With MEAM (force field), we obtain for CsCl-type PdAl (-0.5% biaxial strain in the (110) plane) (remark: without LO-TO splitting) a maximum zone-center phonon frequency (no LO-TO splitting) of 267 cm^-1. Calculations on an ultrathin sheet of TiSe$_{2}$ with PBEsol yield a WF of 5.3 eV. With HSE06@PBE, we obtain for ordered W$_{0.5}$Mo$_{0.5}$SeTe in No. 156 (at 1.5 GPa) a calculated band gap of 0.9 eV. In the lab, TaSSe (1T, P-3m1) shows a band gap of 0 eV (a metal, no gap). Calculations on TaSSe in No. 187 with PBE+D3(BJ) yield a calculated band gap of 0.0 eV. With GW (G₀W₀@LDA), we obtain for Mg2PBr in P3m1 a calculated direct gap E$_{g}$,dir of 2.837 eV. With PBE0, we obtain for CdMnTe$_{2}$ in No. 65 (+2% biaxial strain in the (100) plane) a largest on-site spin moment of 4.471 μ_B. With PBE, we obtain for Ti$_{2}$CdN$_{2}$ in No. 99 a mean atomic volume of 17 Å³/atom. When Sr (Fm-3m) is measured, the volume is 56.32 Å³/atom (diffraction). With PET-OMAD-S (machine-learned potential), we obtain for Sr in Im-3m a mean atomic volume of 51 Å³/atom. With PBE, we obtain for GdRuNiSi$_{2}$ in No. 119 (+2.25% uniaxial strain along [001]) a net magnetization of 1.4 Bohr magnetons per atom. Calculations on Ga$_{3}$Al$_{2}$Sb$_{3}$Bi$_{2}$ in No. 160 with PBEsol yield a mean atomic volume of 30 Å³/atom. Measurements on unstrained SrTiO3 (perovskite, Pm-3m) find a band gap of 3.25 eV (indirect). With PBEsol, we obtain for cubic SrTiO3 in Pm-3m (+2% biaxial strain in the (001) plane) a calculated band gap of 1.7 eV. Calculations on Ag$_{2}$Ni$_{3}$Sn$_{2}$ in No. 12 (-1.5% uniaxial strain along [010]) with PBE yield a longest Ag bond length in the first coordination shell of 2.878 angstrom and a mean ε$_{trans}$ of 0.554 %. With PBEsol, we obtain for AuSn in No. 194 (on the lattice of PtSn) a DOS within ~0.2 eV of E$_{F}$ of 0.312 states/eV per atom and a ⟨v$_{F}$⟩ of 11.26 10⁵ m/s. With PBEsol, we obtain for MgGa$_{2}$GeN$_{4}$ in No. 82 (+3% biaxial strain in the (110) plane) (remark: without LO-TO splitting) a maximum zone-center phonon frequency (no LO-TO splitting) of 662 cm^-1. With PBE, we obtain for PbSi$_{5}$C$_{5}$Sn in No. 8 a formation energy of 0.4 eV/atom. Calculations on Si$_{5}$C$_{3}$Ge$_{2}$ in No. 160 (at 2.5 GPa) with PBEsol yield a mean atomic volume of 13 Å³/atom. Experimentally, unstrained RuP2 (Pnnm) has an optical gap of 1.0 eV (ceramic, 298 K, approximate, sintered, diffuse reflectance). With HSE06, we obtain for RuP$_{2}$ in No. 58 (on the lattice of RuAs2) a calculated band gap of 1.1 eV. Calculations on ordered In$_{0.25}$Ga$_{0.75}$Sb$_{0.75}$As$_{0.25}$ in No. 156 with r2SCAN yield a bulk modulus K of 53 GPa. With r2SCAN, we obtain for Al$_{5}$B$_{2}$P$_{7}$ in No. 160 a density ρ of 2.458 g/cm3, an average nearest-neighbor distance of 2.199 angstrom, a lattice constant a of 3.688 angstrom, a cell length c of 64.24 angstrom and an average P-site bond length (first coordination sphere) of 2.263 angstrom. Calculations on ordered Ge$_{0.5}$Si$_{1.5}$C$_{3}$ in No. 8 with PBE yield a mean atomic volume of 10 Å³/atom. Calculations on TiSiC$_{2}$ in No. 156 with PBEsol yield a lattice constant a of 3.176 angstrom, a cell length c of 15.90 angstrom, a density ρ of 3.586 g/cm3 and an average nearest-neighbor distance of 1.932 angstrom. Measurements on unstrained BN (F-43m) find an electronic permittivity of 4.5. Measurements on unstrained BN (hexagonal layered (hBN), P63/mmc) find a size of the birefringence of 0.9 (single crystal, at 250 nm, optically negative, imaging spectroscopic ellipsometry). Measurements on unstrained BN (zincblende, F-43m) find a refractive index of 2.117 (nominally at 540-590 nm). With PBEsol, we obtain for BN in F-43m (-1.5% biaxial strain in the (111) plane) a lowest Γ-point phonon frequency excluding acoustic modes (imaginary reported as negative) of 1053 cm^-1, a mean electronic dielectric constant ε$_{∞}$ of 4.599, a polarization-averaged long-wavelength refractive index of 2.144 and an extraordinary minus ordinary refractive index of 0.026. With PBEsol+U, we obtain for TiGeSi$_{2}$O$_{8}$ in No. 156 (remark: doubtful) a m$_{e}$* of 1.27 m_e. With PBEsol, we obtain for ordered Na$_{0.5}$Li$_{0.5}$MnO$_{2}$ in No. 25 a mean atomic volume of 10 Å³/atom.